Calculated properties

Task: estimate the r2SCAN meta-GGA result for the aluminum silicide Al5Si (space group Cmmm, no. 65).
Answer: volume 15.5 Å³ per atom

Experiment gives NbNi3 (Pmmn) a volume of 12.32 Å³/atom (diffraction).
Q: What does r2SCAN+rVV10 give for NbNi3 intermetallic (space group Pm-3n, no. 223)?
A: The volume is 12.2 Å³ per atom.

Task: estimate the CHGNet 0.3.0 (machine-learned potential) result for the ruthenium silicide Ru2Si (space group Fm-3m, no. 225).
Answer: volume 15.2 Å³ per atom

Measurements on unstrained TiS (P63/mmc) find a volume of 15.18 Å³/atom (diffraction).
Task: estimate the MACE-MPA-0 (machine-learned potential) result for NiAs-type TiS ((10-10) biaxial strain, ε = -1.6%).
Answer: volume 14.6 Å³ per atom

Task: estimate the rigid-ion Morse (force field) result for MgSc2GeO6 (space group P-3m1, no. 164) ((0001) biaxial strain, ε = +0.8%).
Answer: volume 12.3 Å³ per atom

Q: What does HSE06 hybrid DFT give for Hf2S (space group P63/mmc) (-2.4% biaxial strain in the (10-10) plane)?
A: The volume is 18.9 Å³ per atom.

Task: estimate the r2SCAN meta-GGA result for ordered Mg0.5Zn1.5Pd (space group P6/mmm, no. 191).
Answer: volume 16.0 Å³ per atom

Q: What does WC give for Pt6Ge2S (space group P-62m) (remark: doubtful: it relaxed to a cell whose proportions differ from the given one's by over 8%)?
A: The volume is 15.3 Å³ per atom.

Q: What does optB86b-vdW give for VW2MoSi8 (space group Cmmm)?
A: The volume is 13.4 Å³ per atom.

Task: estimate the EAM (force field) result for FeSi-type PtAl ((111) biaxial strain, ε = -0.8%).
Answer: volume 15.2 Å³ per atom

Q: What does HSEsol give for Ta2Pb intermetallic (space group I4/mmm, no. 139)?
A: The volume is 19.2 Å³ per atom.

Task: estimate the r2SCAN+rVV10 result for the thallium barium tin telluride Tl2BaSn2Te4 (space group C2/m, no. 12) (uniaxial strain ε = +1.5% along [010]).
Answer: volume 36.0 Å³ per atom

Task: estimate the r2SCAN+rVV10 result for the lanthanum copper antimonide LaCuSb (space group P63/mmc, no. 194).
Answer: volume 24.5 Å³ per atom

Q: What does DFT-LDA give for ordered La3N2Se0.5S0.5 (space group C2/m, no. 12)?
A: The volume is 20.3 Å³ per atom.

In experiments on unstrained LuIr (Pm-3m), the volume is 18.50 Å³/atom (diffraction).
Q: What does HSE06 hybrid DFT give for LuIr intermetallic (space group P63/mmc, no. 194) (uniaxial strain ε = +1.2% along [0001])?
A: The volume is 21.5 Å³ per atom.

Task: estimate the r2SCAN meta-GGA result for CsBi2F7 (space group Cmmm) (+1.5% uniaxial strain along [001]).
Answer: volume 19.8 Å³ per atom

Task: estimate the OFR2 result for MnNi2 (space group Fd-3m) (remark: not the ground state).
Answer: volume 11.8 Å³ per atom

Task: estimate the PBEsol+D3(BJ) result for ordered MgSnP1.5As0.5 (space group C2, no. 5) ((001) biaxial strain, ε = +2.25%).
Answer: volume 25.3 Å³ per atom

Q: What does HSE06 hybrid DFT give for the osmium thallium chloride OsTlCl6 (space group R-3m, no. 166)?
A: The volume is 30.3 Å³ per atom.

Q: What does DFT (PBEsol) give for the strontium lead sulfide SrPb5S6 (space group C2/m, no. 12) (at 1.5 GPa)?
A: The volume is 25.3 Å³ per atom.

Q: What does rev-vdW-DF2 give for TiV2Sb (space group P42/mmc)?
A: The volume is 15.8 Å³ per atom.

In the lab, unstrained C (Fd-3m) shows a volume of 5.67 Å³/atom (303 K, diffraction).
Task: estimate the DFT (PBEsol) result for C (space group Fd-3m) (+1.2% uniaxial strain along [111]).
Answer: volume 5.7 Å³ per atom

Experimentally, AgO (C2/c) has a volume of 13.31 Å³/atom (diffraction).
Task: estimate the DFT-LDA result for the silver oxide AgO (space group P42/mmc, no. 131).
Answer: volume 13.7 Å³ per atom

Task: estimate the PET-OMAD-S (machine-learned potential) result for Ba2TlSbO6 (space group I4/m, no. 87) (at 8 GPa).
Answer: volume 14.1 Å³ per atom

Q: What does MACE-MPA-0+D3(BJ) (machine-learned potential) give for CsLiCdS2 (space group I-4m2)?
A: The volume is 25.2 Å³ per atom.

Q: What does r2SCAN-L give for SbAsN6 (space group R3, no. 146)?
A: The volume is 11.9 Å³ per atom.

Task: estimate the HSE06 hybrid DFT result for Mo4Si2CN (space group P-3m1, no. 164).
Answer: volume 12.4 Å³ per atom

Task: estimate the OFR2 result for the rhodium palladium oxide RhPdO2 (space group R-3m, no. 166) (uniaxial strain ε = -2% along [11-20]).
Answer: volume 11.8 Å³ per atom

Q: What does DFT-LDA give for the strontium calcium ruthenium hydride SrCaRuH6 (space group F-43m, no. 216)?
A: The volume is 10.6 Å³ per atom.

Q: What does SevenNet-0 (machine-learned potential) give for the hafnium platinum silicide Hf2PtSi2 (space group Immm, no. 71)?
A: The volume is 16.8 Å³ per atom.

Q: What does DFT (PBEsol) give for ordered Al0.75In0.25Se (space group Pm-3m, no. 221)?
A: The volume is 21.1 Å³ per atom.

Task: estimate the HSE06 hybrid DFT result for the lanthanum nickel carbide La2NiC2 (space group I4/mmm, no. 139).
Answer: volume 18.7 Å³ per atom